Computed values

[HSE06 hybrid DFT] HgGe3C2 [P3m1]: DOS near E_F (about ±0.2 eV) = 0.201 states/eV per atom
[HSE06 hybrid DFT] Pt4Se [#114] (remark: doubtful: the average over energy may be far from the value at the Fermi level itself, and can even change the other way): DOS near E_F (about ±0.2 eV) = 0.326 states/eV per atom
[HSE06 hybrid DFT] MnFeRhGe [#216] (remark: doubtful: the run may have ended in a false, metastable or unconverged electronic or spin state): DOS near E_F (about ±0.2 eV) = 0.860 states/eV per atom, degree of spin polarisation around E_F = -60.90 %, largest local spin magnetic moment μ_spin = 3.951 Bohr magnetons
[DFT-LDA] YGa [#63], +1% [100] uniaxial strain: DOS near E_F (about ±0.2 eV) = 0.840 states/eV per atom, ⟨v_F⟩ = 2.927 10⁵ m/s
[DFT (PBEsol)] Nb5Zn [#123]: DOS near E_F (about ±0.2 eV) = 1.037 states/eV per atom
[HSE06 hybrid DFT] MgZnPb [P63/mmc]: DOS near E_F (about ±0.2 eV) = 0.424 states/eV per atom
[r2SCAN meta-GGA] Zr2Te [#63], (010) plane strained biaxially by -1.5%: DOS near E_F (about ±0.2 eV) = 0.567 states/eV per atom, strain-induced change in total energy = 5.887 meV per atom, avg. in-plane stress (+ = tension) = -2.862 GPa
[DFT (PBEsol)] Sr2CaGa2As4 [#12], (001) plane strained biaxially by -2.4%: DOS near E_F (about ±0.2 eV) = 0.082 states/eV per atom, strain-induced change in total energy = 8.141 meV per atom, avg. in-plane stress (+ = tension) = -2.244 GPa
[DFT-LDA] Zr2CoPtCu2In2 [#115]: DOS near E_F (about ±0.2 eV) = 0.727 states/eV per atom, largest local spin magnetic moment μ_spin = 0.002 Bohr magnetons
[DFT (PBEsol)] SrLa2Ag3Au3 [P-62m]: DOS near E_F (about ±0.2 eV) = 0.688 states/eV per atom
[r2SCAN meta-GGA] VAu [P21/m] (remark: doubtful): DOS near E_F (about ±0.2 eV) = 0.770 states/eV per atom, ⟨v_F⟩ = 3.257 10⁵ m/s
[WC] ScCuPb [#189]: DOS near E_F (about ±0.2 eV) = 0.205 states/eV per atom
[HSE06 hybrid DFT] TiPdAu6 [#12]: DOS near E_F (about ±0.2 eV) = 0.373 states/eV per atom
[v2-sregTM] V5RuGe2 [#115]: DOS near E_F (about ±0.2 eV) = 0.543 states/eV per atom
[HSE06 hybrid DFT] Fe6InGaB [P-6], spins ferromagnetic: DOS near E_F (about ±0.2 eV) = 0.250 states/eV per atom, degree of spin polarisation around E_F = -20.65 %, largest local spin magnetic moment μ_spin = 3.016 Bohr magnetons
[HSE06 hybrid DFT] Ru2Ni [#63]: DOS near E_F (about ±0.2 eV) = 0.745 states/eV per atom, Voigt–Reuss–Hill shear modulus = 150.4 GPa, Young's modulus E in the Hill approximation = 387.6 GPa, ν_VRH = 0.288, polycrystalline P-wave velocity = 6.585 km/s, v_t (polycrystal) = 3.591 km/s
[r2SCAN meta-GGA] Co2FeSi [#225], [001]–[110] shear strain: +1.8%: DOS near E_F (about ±0.2 eV) = 0.149 states/eV per atom, degree of spin polarisation around E_F = 80.62 %, largest local spin magnetic moment μ_spin = 3.183 Bohr magnetons; vs experimental value: unstrained Co2FeSi (L2_1 full Heusler, Fm-3m): ordered moment 2.6 μB (for Fe, 300 K, XMCD at L2)
[LAK] LaPtAsO [#129]: DOS near E_F (about ±0.2 eV) = 0.348 states/eV per atom
[r2SCAN meta-GGA] TaNi4 [I4/m]: DOS near E_F (about ±0.2 eV) = 1.147 states/eV per atom
[HSE12s] MnFe [#65] (remark: doubtful: the run may have ended in a false, metastable or unconverged electronic or spin state): DOS near E_F (about ±0.2 eV) = 0.291 states/eV per atom, degree of spin polarisation around E_F = -29.33 %, largest local spin magnetic moment μ_spin = 3.705 Bohr magnetons
[DFT (PBEsol)] MgNi8 [I4/mmm]: DOS near E_F (about ±0.2 eV) = 1.558 states/eV per atom, degree of spin polarisation around E_F = -72.46 %, largest local spin magnetic moment μ_spin = 0.542 Bohr magnetons
[DFT (PBEsol)] CoSi2 [I4/mcm]: DOS near E_F (about ±0.2 eV) = 0.353 states/eV per atom
[HSE06 hybrid DFT] Co2Mn [#140]: DOS near E_F (about ±0.2 eV) = 0.354 states/eV per atom, degree of spin polarisation around E_F = 7.94 %, largest local spin magnetic moment μ_spin = 1.988 Bohr magnetons
[rMS-RPBEl] Mg3Co4Ga [#123], keeping the Mg3Rh4Ga lattice (remark: doubtful: the cell isn't fully relaxed): DOS near E_F (about ±0.2 eV) = 0.801 states/eV per atom, degree of spin polarisation around E_F = -49.58 %, largest local spin magnetic moment μ_spin = 1.498 Bohr magnetons
[WC] RuCuAl3 [I4mm]: DOS near E_F (about ±0.2 eV) = 0.254 states/eV per atom
[SCAN] cubic SrVO3: DOS near E_F (about ±0.2 eV) = 0.291 states/eV per atom, degree of spin polarisation around E_F = 87.29 %
[DFT-LDA] Ca2N2S [#15], under 8 GPa: DOS near E_F (about ±0.2 eV) = 0.475 states/eV per atom
[WC] Zr3N [#182], keeping the Ti3N lattice: DOS near E_F (about ±0.2 eV) = 1.005 states/eV per atom
[rMS-RPBEl] LaPtGa2 [#65], (010) plane strained biaxially by -3%: DOS near E_F (about ±0.2 eV) = 0.527 states/eV per atom, strain-induced change in total energy = 22.88 meV per atom, avg. in-plane stress (+ = tension) = -5.915 GPa
[LAK] MoNi5 [#189], under 10 GPa: DOS near E_F (about ±0.2 eV) = 1.056 states/eV per atom
[TM] Ta4AuC2As [#187]: DOS near E_F (about ±0.2 eV) = 0.401 states/eV per atom
[DFT (PBEsol)] MnCoPdAu6 [Cm]: DOS near E_F (about ±0.2 eV) = 0.756 states/eV per atom, degree of spin polarisation around E_F = -60.66 %, largest local spin magnetic moment μ_spin = 4.010 Bohr magnetons